First-principles data

Crystal & Space group & Case & Method & Remark & Result & measured \\
\hline
intermetallic Ca$_2$LaSc & No. 99 & with the lattice vectors of Ca$_2$LaY & rMS-RPBEl & - & calculated band gap 0.00 eV & - \\
InGa3P2Sb2 & R3m & +3% shear strain between [11-20] and [1-100] & PET-OMAD-S (machine-learned potential) & - & lowest optical phonon at the zone centre (negative if imaginary) 28.71 cm⁻¹ & - \\
barium zinc nitride BaZn$_2$N$_2$ & No. 164 & - & DFT-r2SCAN & - & lowest optical phonon at the zone centre (negative if imaginary) 91.70 cm⁻¹ & - \\
CdHgZnTe3 & Cm & - & DFT-PBEsol & - & shear modulus (Hill average) 16.79 GPa; Young's modulus (Hill average) 44.71 GPa; Poisson's ratio (Hill average) 0.331; longitudinal speed of sound in a polycrystal 3.181 km/s; transverse speed of sound in a polycrystal 1.597 km/s & - \\
L12 TiIr3 & Pm-3m & - & DFT-PBEsol & - & volume 14.1 Å³/atom & volume 14.21 Å³/atom (diffraction) \\
Cs2IrClBr5 & I4mm & - & AM05 & doubtful: it includes the strain energy of another functional's geometry & formation energy -1.05 eV/atom & - \\
CdSnAsSb & No. 9 & - & SevenNet-0 (machine-learned potential) & - & volume 32.6 Å³/atom & - \\
Sc2InAlN4 & R-3m & +1% uniaxial strain along [0001] & PET-MAD-S 1.6 (machine-learned potential) & - & energy relative to the unstrained cell 1.423 meV/atom; uniaxial stress, positive in tension 4.137 GPa & - \\
ordered Mg$_{1.5}$Cd$_{1.5}$Pt$_2$Au & No. 139 & - & PET-OMat-S (machine-learned potential) & - & formation energy -0.52 eV/atom & - \\
zirconium silicide ZrSi$_2$ & No. 181 & with the lattice vectors of TaSi$_2$ & HISS+SOC & - & calculated band gap 0.00 eV & unstrained ZrSi2 (phase not stated): band gap 0 eV (metallic, no gap) \\
In$_5$N$_4$P & No. 160 & -2.25% [0001] uniaxial strain, lateral dimensions fixed & DFT-PBEsol & without LO-TO splitting & highest zone-center phonon 572 cm-1 & - \\
intermetallic Pt$_8$NiPd & No. 83 & -1.6% (001) biaxial strain & DFT-PBEsol & without LO-TO splitting & highest zone-center phonon 206 cm-1 & - \\
RbY2InS4 & P-6m2 & -2% biaxial strain in the (11-20) plane & DFT-PBEsol & - & energy relative to the unstrained cell 6.082 meV/atom; mean in-plane stress, positive in tension -1.925 GPa & - \\
rubidium potassium thallium chloride Rb$_2$KTlCl$_4$ & No. 10 & - & DFT-PBEsol & - & volume 33.0 Å³/atom & - \\
intermetallic CaAlYZn & No. 99 & - & SOGGA & - & density of states within about 0.2 eV of the Fermi level 0.587 states/eV per atom; mean Fermi velocity 3.713 10⁵ m/s & - \\
SrGeTa2O8 & C2/m & - & DFT-PBEsol & - & formation energy -2.56 eV/atom & - \\
indium manganese magnesium fluoride In$_2$MnMgF$_6$ & No. 225 & - & DFT-r2SCAN & - & density 4.915 g/cm³; mean distance to the nearest neighbour 2.210 Å; lattice constant a 8.298 Å; mean distance from the Mg site to its 6 nearest neighbours 2.013 Å & - \\
BaAs$_2$P & No. 12 & - & LMBJ & - & hole mass (harmonic mean over directions) 0.664 m_e & - \\
magnesium oxide MgO & No. 156 & with the lattice vectors of ZnO & HSE06+BSE & - & refractive index at 589 nm with excitons 1.800 & unstrained MgO (Fm-3m): refractive index 1.74 (mean index) \\
KHTe & No. 11 & - & DFT-r2SCAN & - & electron effective mass 0.68 m_e & - \\
MgPd2Zn3 & P6/mmm & - & DFT-PBEsol & - & resistivity at 300 K 9.4 μΩ cm & - \\
rubidium lithium aluminum chloride Rb$_2$LiAlCl$_6$ & No. 225 & - & DFT-PBEsol & - & lowest optical phonon at the zone centre (negative if imaginary) 36.37 cm⁻¹; mean electronic relative permittivity 3.001; long-wavelength refractive index (mean over directions) 1.732; birefringence (extraordinary less ordinary index) 0.000 & - \\
ordered In$_{0.8}$Al$_{0.2}$Sb & No. 160 & - & DFT-PBEsol & - & bulk modulus 44 GPa & - \\
bismuth yttrium oxide BiYO$_3$ & No. 148 & - & HSE06+D3(BJ) & - & calculated smallest direct gap 3.892 eV & BiYO3 (defective fluorite-type cubic, Fm-3m): smallest direct gap 3.6 eV (film, spectroscopic ellipsometry and optical transmission) \\
potassium indium scandium sulfide K$_2$InScS$_4$ & No. 164 & - & DFT-PBEsol & - & elastic constant C13 26.73 GPa; elastic constant C33 89.97 GPa; elastic constant C44 26.95 GPa; Poisson's ratio (Hill average) 0.258; longitudinal speed of sound in a polycrystal 5.186 km/s; transverse speed of sound in a polycrystal 2.964 km/s & - \\
barium erbium oxide Ba$_2$Er$_2$O$_5$ & No. 12 & - & MACE-MPA-0 (machine-learned potential) & - & volume 17.5 Å³/atom & - \\
TiS & P63/mmc & -1.6% biaxial strain in the (10-10) plane & DFT (LDA) & - & mean Fermi velocity 2.914 10⁵ m/s; energy relative to the unstrained cell 6.832 meV/atom; mean in-plane stress, positive in tension -5.125 GPa & - \\
Cs3TlF4 & R3m & -2% biaxial strain in the (0001) plane & G0W0+BSE & - & binding energy of the lowest direct exciton 1.551 eV; energy of the lowest bright exciton 5.707 eV; refractive index at 589 nm with excitons 1.673 & - \\
As$_2$Se$_3$ & No. 166 & +3.6% (0001) biaxial strain & DFT (LDA) & - & energy relative to the unstrained cell 19.62 meV/atom; mean in-plane stress, positive in tension 3.930 GPa & - \\
NaCa$_2$PO & No. 123 & - & DFT-HSE06 & - & volume 18.9 Å³/atom & - \\
ordered GaP$_{0.6}$Sb$_{0.4}$ & No. 160 & -0.8% [11$\bar{2}$0] uniaxial strain & HISS & - & volume 23.0 Å³/atom & - \\
BaRhAsO$_6$ & No. 149 & with the lattice vectors of BaRhSbO$_6$ & SevenNet-0+D3(BJ) (machine-learned potential) & without LO-TO splitting & highest zone-center phonon 606 cm-1 & - \\